MACE-MPA-0 (machine-learned potential) predicts that the copper scandium oxide CuScO2 [P-6m2, hexagonal] has an atomic volume of 12 Å^3/atom. In experiments on CuScO2 (P63/mmc), the volume is 12.78 Å³/atom (200 K, diffraction). PET-OMat-S (machine-learned potential) gives ordered Hg0.375Zn0.625Se [P3m1, trigonal] an atomic volume of 26 Å^3/atom. DFT-PBEsol gives the hafnium zirconium niobium nitride HfZrNbN3 [P3m1, trigonal] (+0.8% biaxial strain in the (0001) plane) an atomic volume of 11 Å^3/atom. DFT-PBE gives the titanium palladium aluminum arsenide TiPdAlAs [Pmn2_1, orthorhombic] an atomic volume of 17 Å^3/atom. DFT-PBEsol gives the tantalum niobium oxide TaNbO5 [C2/m, monoclinic] (at 1.5 GPa) an atomic volume of 14 Å^3/atom. SevenNet-l3i5 (machine-learned potential) gives the magnesium iron oxide MgFe2O4 [Cmcm, orthorhombic] an atomic volume of 10 Å^3/atom. In experiments on MgFe2O4 (P4122), the volume is 9.98 Å³/atom (diffraction). DFT-PBEsol predicts that ordered CoGe0.5Si0.5 [P2_1, monoclinic] (+1% biaxial strain in the (001) plane) has an atomic volume of 11 Å^3/atom. GFN1-xTB (tight binding) gives NbMoSe2S2 [P3m1, trigonal] an atomic volume of 18 Å^3/atom.